Calculated properties

CsNO3 (P31) by PET-OMat (a learned potential that was trained on PBE), at its own relaxed structure and not DFT's → V/N 19.0 Å3/atom [expt.: volume 17.70 Å³/atom (diffraction)]
kagome-staircase Ni3V2O8 by r2SCAN0 → compression modulus 151 GPa [expt.: bulk modulus 143 GPa (powder, high-pressure X-ray diffraction to 7.6 GPa)]
Os (No. 194) by optB88-vdW → V/N 14.4 Å3/atom [expt.: volume 13.99 Å³/atom (diffraction)]
L12 YbIn3 by B3LYP → V/N 27.6 Å3/atom [expt.: volume 24.51 Å³/atom (diffraction)]
cubic BaF2 by PBE0 → compression modulus 58 GPa [expt.: bulk modulus 56.4 GPa (single crystal, 298 K, from single-crystal elastic constants)]
Li2ZnSnSe4 (No. 7) by vdW-DF-cx → V/N 24.8 Å3/atom [expt.: volume 24.45 Å³/atom (296 K, diffraction)]
monoclinic CuF2 (P21/c) by LAK → lattice parameter a 3.357 Å, unit cell dimension b 4.566 Å, lattice constant c 5.348 Å, β 120.88 ° [expt.: a = 3.294, b = 4.568, c = 5.358 Å (4.2 K, neutron powder diffraction, on the paper's own axes)]
CsCl-type ZrRu by r2SCAN-L → V/N 17.5 Å3/atom [expt.: volume 17.16 Å³/atom (diffraction)]
Na3VB6O13 (No. 19) by PBE+U (remark: it relaxed far from the starting structure) → lattice parameter a 7.778 Å, unit cell dimension b 10.347 Å, lattice constant c 12.878 Å [expt.: a = 7.736, b = 10.188, c = 12.57 Å (273 K, diffraction, on the paper's own axes)]
monoclinic ZrO2 (No. 14) by MS2 → V/N 11.8 Å3/atom [expt.: volume 11.88 Å³/atom (diffraction)]
LiSrAlF6 (LiSAF) by SCAN → V/N 12.5 Å3/atom
orthorhombic Ruddlesden–Popper La4Ni3O10 (No. 64) by rVV10 → spin contribution to the Ni magnetic moment 0.72 Bohr magnetons
1T-TiTe2 (No. 164) by MS2 → lattice parameter a 3.732 Å, lattice constant c 6.626 Å [expt.: a = 3.767, c = 6.492 Å (single crystal)]
NdAlO3 (No. 167) by revPBE+D3 (remark: of the electrons alone, at long wavelengths) → n 2.13, birefringence Δn 0.0305
Au2HfAl (No. 225) by PET-OMATPES (a learned potential that was trained on r2SCAN), at its own relaxed structure and not DFT's → formation energy per atom -0.54 eV/atom
scheelite CaWO4 by vdW-DF3-opt2 → compression modulus 83 GPa [expt.: bulk modulus 77.28 GPa (tetragonal, 295 K, Hill average of measured adiabatic single-crystal elastic constants)]
RbY(TeO3)2 (No. 62) by r2SCAN+D3 → formation energy per atom -2.07 eV/atom
bütschliite K2Ca(CO3)2 by rev-vdW-DF2 → lattice parameter a 5.398 Å, lattice constant c 17.889 Å [expt.: a = 5.382, c = 18.156 Å (diffraction)]
RbTiO(AsO4) (Pna21) by r2SCAN0 → static relative permittivity 15.6
FeSi-type PtAl by r²SCAN → V/N 14.5 Å3/atom
post-perovskite CaPtO3 by HSE06 → V/N 11.3 Å3/atom [expt.: volume 11.40 Å³/atom (diffraction)]
RbSb (No. 19), on the r2SCAN+rVV10 structure by B3LYP → calculated min. direct gap 1.53 eV [expt.: band gap 0.88 eV]
CrB-type ScSi by PBE+D3 → lattice parameter a 3.936 Å, unit cell dimension b 9.789 Å, lattice constant c 3.626 Å [expt.: a = 3.988, b = 9.882, c = 3.659 Å (powder, experimental cell quoted from ICSD 42946, on the paper's own axes)]
karrooite (MgTi2O5) by vdW-DF-cx → lattice parameter a 3.732 Å, unit cell dimension b 9.732 Å, lattice constant c 10.023 Å [expt.: a = 3.745, b = 9.728, c = 9.99 Å (diffraction, on the paper's own axes)]
Mg3Al2Si3O12 (No. 230) by PBEsol → single-crystal elastic constant C33 285 GPa, single-crystal elastic constant C44 87.2 GPa, single-crystal elastic constant C66 87.2 GPa [expt.: C44 91.6 GPa (garnet, Brillouin scattering)]
rock-salt YSb (Fm-3m) by SCAN → single-crystal elastic constant C33 148 GPa, single-crystal elastic constant C44 27.5 GPa, single-crystal elastic constant C66 27.5 GPa
ZrMo2 Laves phase by SCAN → single-crystal elastic constant C33 262 GPa, single-crystal elastic constant C44 65.4 GPa, single-crystal elastic constant C66 65.4 GPa
rutile-type MnF2 by PBE+U (remark: the highest polar mode's) → TO phonon frequency at Γ 320 cm⁻¹
orthorhombic CsPbBr3 (Pnma), on the r2SCAN+rVV10 structure by HSE06 with spin-orbit coupling → calculated min. direct gap 1.50 eV
Ba(N3)2 (No. 11) by RPBE → calculated E_g 3.87 eV
alpha-TeO2 (No. 92) by r2SCAN0 → calculated min. direct gap 5.34 eV [expt.: smallest direct gap 3.79 eV (alpha-TeO2 (paratellurite), powder, diffuse reflectance spectroscopy)]
β-brass (CuZn) by r²SCAN → V/N 12.4 Å3/atom [expt.: volume 12.77 Å³/atom (diffraction)]